At the HSE06@PBE level, a neutral vacant S site in ordered Mg0.75Hg0.25S0.25Te0.75 (P3m1) (supercell of 32 atoms) shows a calculated widest gap near the Fermi level of 1.394 eV and a calculated gap between filled and empty levels of 1.394 eV.
According to r2SCAN+rVV10, a neutral Li interstitial defect in Ge2SiN4 (I-42d) (supercell of 28 atoms) has a calculated widest gap near the Fermi level of 2.501 eV and a calculated gap between filled and empty levels of 0.000 eV.
At the DFT (PBEsol) level, Hg substituting for Li in ferroelectric LiNbO3 (R3c) (1 in 8) shows a calculated widest gap near the Fermi level of 2.727 eV and a calculated gap between filled and empty levels of 0.000 eV. Measurements on undoped LiNbO3 (R3c) find an optical gap of 3.72 eV (single crystal, nominally pure, congruent composition (Li-deficient), optical transmission edge).
At the HSE06@PBE level, ordered In1.5Al0.5O3 (R3) shows a calculated widest gap near the Fermi level of 3.110 eV and a calculated gap between filled and empty levels of 3.110 eV.
According to HSE06@PBE, a neutral vacant Te site in zinc-blende MgTe (supercell of 32 atoms) has a calculated widest gap near the Fermi level of 2.368 eV and a calculated gap between filled and empty levels of 2.368 eV. Experiment gives undoped MgTe (F-43m) a band gap of 3.5 eV (quoted in the Experimental column of Table 1).
According to r2SCAN+rVV10, a neutral Se vacancy in CdZnSe2 (P-4m2) (under +3% of biaxial strain in the (001) plane, 32-atom cell) has a calculated widest gap near the Fermi level of 1.567 eV and a calculated gap between filled and empty levels of 1.567 eV. In the lab, undoped CdZnSe2 (alloy, F-43m) shows a band gap of 2.1 eV (experimental value quoted from Adachi's 2009 compilation).
According to PBEsol+U, ordered Mg0.25Zn0.75O (Pm) has a calculated widest gap near the Fermi level of 1.450 eV and a calculated gap between filled and empty levels of 1.450 eV. Measurements on Mg0.25Zn0.75O (alloy, P63mc) find a band gap of 3.83 eV (film, optical absorption).
According to r2SCAN meta-GGA, BaSi6N8 (Imm2) has a calculated widest gap near the Fermi level of 3.774 eV and a calculated gap between filled and empty levels of 3.774 eV.
According to DFT (PBEsol), ordered WSe1.5Te0.5 (P3m1) has a calculated widest gap near the Fermi level of 0.719 eV and a calculated gap between filled and empty levels of 0.719 eV.
According to WC, InNaSe2 (R-3m) has a calculated widest gap near the Fermi level of 0.997 eV and a calculated gap between filled and empty levels of 0.997 eV.
According to LAK, a neutral vacant Si site (site 5 of 7) in ordered Sn0.125Si0.875C (Pm) (supercell of 32 atoms) has a calculated widest gap near the Fermi level of 1.544 eV and a calculated gap between filled and empty levels of 0.643 eV.
At the HSE06 hybrid DFT level, Ga2In4P3As3 (P1) shows a calculated widest gap near the Fermi level of 0.864 eV and a calculated gap between filled and empty levels of 0.864 eV.
According to HSE06 hybrid DFT, Ba incorporated on the K sublattice in perovskite NiKF3 (25% Ba-doped) (remark: doubtful: the cells may be in different spin or electronic states, so their differences needn't come from the stated change) has a calculated widest gap near the Fermi level of 4.706 eV, a calculated gap between filled and empty levels of 0.000 eV and a net spin moment of the cell of 7 μB. Experiment gives undoped NiKF3 (cubic perovskite, Pm-3m) a band gap of 6.2 eV (approximate value).
At the PBE0 level, a neutral vacant Se site (site 1 of 5) in ordered Mg0.8Cd0.2Se (Cm) (supercell of 30 atoms) shows a calculated widest gap near the Fermi level of 3.214 eV and a calculated gap between filled and empty levels of 3.214 eV.
At the DFT (PBEsol) level, a neutral vacant N site in chalcopyrite MgSiN2 (I-42d) (supercell of 32 atoms) shows a calculated widest gap near the Fermi level of 1.898 eV and a calculated gap between filled and empty levels of 0.000 eV. As measured, undoped MgSiN2 (Pna21) has a band gap of 5.6 eV (X-ray emission and absorption).
According to PBE+D3(BJ), antifluorite Li2Se has a calculated widest gap near the Fermi level of 2.976 eV and a calculated gap between filled and empty levels of 2.976 eV.